Crystal	Space group	System	Theory	Remark	Result	expt.
YPd5Al2	I4/mmm	-	MVS	-	DOS within ~0.2 eV of EF 0.257 states/eV per atom	-
TiO2	Fd-3m	-	PBEsol+D3(BJ)	-	cell volume per atom 24 Å³/atom	TiO2 (P42/mnm): volume 10.41 Å³/atom (diffraction)
Bi2Se2Te	R3m	+3% biaxial strain in the (0001) plane	r2SCAN+D3(BJ)	-	theoretical smallest valence-to-conduction band gap at the same k-point 0.369 eV	unstrained Bi2Se2Te (alloy, R-3m): band gap 0.25 eV (ARPES at 10-80 K)
Al6CoNiPt2	#156	-	DFT (PBEsol)	-	DOS within ~0.2 eV of EF 0.347 states/eV per atom	-
TaHf2S2Se4	#156	-	MS-PBEl	-	DOS within ~0.2 eV of EF 0.293 states/eV per atom	-
BaCaHf2O6	Pmm2	-	DFT (PBEsol)	doubtful	hole conductivity effective mass (directional harmonic mean) 1.698 m₀	-
La6InGa	P-6m2	at 1 GPa	DFT (PBEsol)	-	cell volume per atom 29 Å³/atom	-
Ti2NbVSi4	Pmmm	-	vdW-DF2	-	formation enthalpy -0.1 eV atom⁻¹	-
Sc2S2Te	#71	biaxial ε∥ = +3%, (001) plane	QSGW	-	theoretical smallest valence-to-conduction band gap at the same k-point 2.800 eV	-
CdCu2GeSe2Te2	#42	-	PET-OMAD-S (machine-learned potential)	-	modulus of rigidity (Hill average) 19.68 GPa; VRH-averaged elastic modulus E 52.87 GPa; Hill-averaged Poisson ratio 0.344; vL (polycrystal) 3.722 km/s; polycrystalline shear wave velocity 1.817 km/s; Debye temperature from elastic constants 207.1 K	-
AgAlSe2	P-4m2	+3% biaxial strain in the (001) plane	TASK	-	strong-absorption edge at α = 10 × 10⁴ cm⁻¹ 3.931 eV; optical reflectivity at a wavelength of 589 nm 16.53 %; real refractive index (589 nm) 2.370; imaginary refractive index (589 nm) 0.007; real refractive index (193 nm) 2.426; imaginary refractive index (193 nm) 1.365	unstrained AgAlSe2 (chalcopyrite, I-42d): refractive index 2.47
TiHf2SiO8	#35	biaxial ε∥ = -1%, (001) plane	DFT (PBEsol)	-	maximum distance from O to its first-shell neighbors 2.071 Å; εzz (z normal to the (001) plane) 0.619 %	-
Cr2CdC	Cm	spins up-up-down	DFT (r2SCAN)	doubtful	highest spin moment of any atom 2.492 μB; magnetic energy difference ΔE vs. the FM-start calculation -92.48 meV per Cr atom	-
InPd4Mn3	#139	4 GPa	DFT (r2SCAN)	not the ground state	DOS within ~0.2 eV of EF 0.322 states/eV per atom; spin polarisation of the electronic states near the Fermi level -5.69 %; highest spin moment of any atom 4.176 μB	-
Au3Ag7	C2/m	-	PET-OMAD-S (machine-learned potential)	-	bulk elastic modulus 125 GPa	-
ordered Sr0.5Ca0.5Ni2F6	#12	-	HLE16	-	total magnetic moment per atom 0.4 μB/atom	-
ordered Bi2Se1.5Te1.5	#160	uniaxial strain ε = +1.6% along [11-20]	r2SCAN+D3(BJ)	-	cell volume per atom 32 Å³/atom	-
ordered Sb2S1.5SeTe0.5	#156	under uniaxial strain of +1.5% in the [1-100] direction, other dimensions fixed	r2SCAN+D3(BJ)	-	theoretical Eg 0.5 eV	-
Al2CaTe4	#111	-	SCAN0	-	cell volume per atom 37 Å³/atom	-
TlGaFe6	#123	biaxial ε∥ = +0.75%, (001) plane	DFT (PBEsol)	-	DOS within ~0.2 eV of EF 0.461 states/eV per atom; spin polarisation of the electronic states near the Fermi level -44.16 %; highest spin moment of any atom 2.454 μB; MAE (positive for easy axis) 0.052 meV/atom; E_MCA/V (easy axis positive) 0.652 MJ/m³; orbital contribution to the magnetic moment of the most magnetic element 0.064 μB	-
YbNiAs	P-62m	at 6 GPa	r2SCAN-L	-	cell volume per atom 16 Å³/atom	-
SnAuCo	#139	-	DFT (r2SCAN)	-	theoretical Eg 0.0 eV	-
ReTaGe	#189	-	PET-OMat-S (machine-learned potential)	without LO-TO splitting	top zone-centre optical mode 300 1/cm	-
Ti2Ba3O7	#44	-	rigid-ion Morse (force field)	doubtful	lowest zone-centre optic mode frequency (negative when imaginary) 74.88 1/cm	-